- half-Heusler HfNiSi, under biaxial strain of -1.5% in the (001) plane: DFT (LDA) calculated lowest direct bandgap 0.961 eV
- InGa2AlO6 [Cm]: HSE06@PBE calculated lowest direct bandgap 4.213 eV
- MoSTe [R3m], -1.5% biaxial strain in the (0001) plane: PBE0 calculated lowest direct bandgap 2.412 eV
- Al$_2$GeSiO$_7$ [Cm]: PBE0@PBE calculated lowest direct bandgap 6.361 eV
- cubic tripotassium bismuthide: PBE0 calculated lowest direct bandgap 1.386 eV
- Ga$_2$AlP$_3$ [P3m1]: HSE06@PBE calculated lowest direct bandgap 2.842 eV
- Al4 Ga1 In1 N6 [Cm, no. 8], biaxial ε∥ = +0.8%, (100) plane: HSE06@PBE calculated lowest direct bandgap 3.687 eV
- aluminium monoselenide (AlSe) [C2/m]: HSE06@PBE calculated lowest direct bandgap 2.815 eV
- calcium dicarbide-I [I4/mmm]: AM05 calculated lowest direct bandgap 2.232 eV
- Zr$_2$SiN$_4$ [Pm]: HSE06@PBE calculated lowest direct bandgap 3.275 eV
- SnSi$_2$O$_6$ [C2], fixed GeSi$_2$O$_6$ cell: DFT-PBE (remark: doubtful) calculated lowest direct bandgap 3.508 eV
- Ga$_3$AlN$_4$ [Pm]: GW (G0W0@PBE) calculated lowest direct bandgap 3.672 eV [measured: Ga3AlN4 (alloy, P63mc): band gap = 3.95 eV (film, 106 nm, 300 K, spectroscopic ellipsometry)]
- ZrSi2O6 [C222]: DFT-PBEsol calculated lowest direct bandgap 5.290 eV
- SnBrI [P3m1]: HSE06@PBE calculated lowest direct bandgap 2.540 eV
- GeIn$_3$SbSe$_7$ [P3m1], under biaxial strain of -0.75% in the (0001) plane: PBE0 calculated lowest direct bandgap 1.616 eV
- dimagnesium silicate (Mg$_2$SiO$_4$) [I4/mmm]: HSE06@PBE calculated lowest direct bandgap 6.005 eV [measured: Mg2SiO4 (forsterite, Pnma): band gap = 8.8 eV]